Computed values

DFT (r2SCAN) gives neutral Sc_i in monoclinic Sc6GeSe2S3 (space group C2/m) (relative to the pure elements, supercell of 36 atoms) a formation energy E_f of 4.64 eV.

hybrid DFT (HSE06) gives Ni_Ir in trigonal IrZrP (space group P31m) (1/9 substitution) a N(E) within ~0.4 eV of EF of 0.300 states/eV per atom.

DFT (r2SCAN) predicts that neutral Cu_Ga in orthorhombic AlGaCu2O4 (space group Pmma) (32-atom simulation cell) has a computed maximum bandgap in the neighbourhood of the Fermi energy of 1.177 eV and a computed E_gap (HOMO-LUMO) of 0.000 eV. Measurements on undoped CuAl0.5Ga0.5O2 (alloy, R-3m) find a band gap of 2.84 eV (optical absorption).

PET-MAD-S 1.6 (machine-learned potential) gives a neutral Ba-on-In antisite (site 2 of 3) in Ba2AgZn3In4 (space group P-4m2) (30-atom cell, from the pure elements) a formation energy E_f of 0.94 eV.

hybrid DFT (HSE06) predicts that neutral V_Zn (site 5 of 6) in trigonal Zn3MgS4 (space group P3m1) (48-atom simulation cell) (remark: doubtful: the moment doesn't fit the electron count, so bands are partly filled on this k-mesh) has a computed maximum bandgap in the neighbourhood of the Fermi energy of 2.816 eV, a computed E_gap (HOMO-LUMO) of 0.000 eV, a cell spin magnetic moment of 1 μB and a largest local magnetic moment (spin contribution) of 0.390 μB. When Zn0.75Mg0.25S (alloy, P63mc) is measured, the band gap is 3.95 eV (film, 300 K, optical transmission).

HSEsol gives hexagonal AlMnLa3S7 (space group P6_3) (remark: not the ground state) a computed maximum bandgap in the neighbourhood of the Fermi energy of 2.579 eV, a computed E_gap (HOMO-LUMO) of 2.579 eV and a largest local magnetic moment (spin contribution) of 4.490 μB.

HSE06@PBE predicts that a (010)-oriented surface of monoclinic MoNaO3F (space group P2_1/m) (3.7 Å thick) has an ionization potential of 9.19 eV.

revTPSS predicts that monoclinic SbSe2 (space group C2/m) has a me* of 0.22 m_0.

DFT (r2SCAN) gives the (110) surface of ThSe (space group Pm-3m) (5.1 Å film) (remark: doubtful) a N(E) within ~0.2 eV of EF of 0.925 states/eV per atom.

hybrid DFT (HSE06) gives tetragonal NiMoSrP2 (space group I-4m2) a N(E) within ~0.4 eV of EF of 0.353 states/eV per atom.

DFT (r2SCAN) gives a neutral Te vacancy (7-fold site) in Sc7As2Te2 (space group Imm2) (33-atom cell) (remark: doubtful: the average over energy may be far from the value at the Fermi level itself, and can even change the other way) a N(E) within ~0.4 eV of EF of 0.908 states/eV per atom.

DFT (PBEsol) gives monoclinic NbTa3Se3S3 (space group Pm) a bulk modulus B0 of 96 GPa.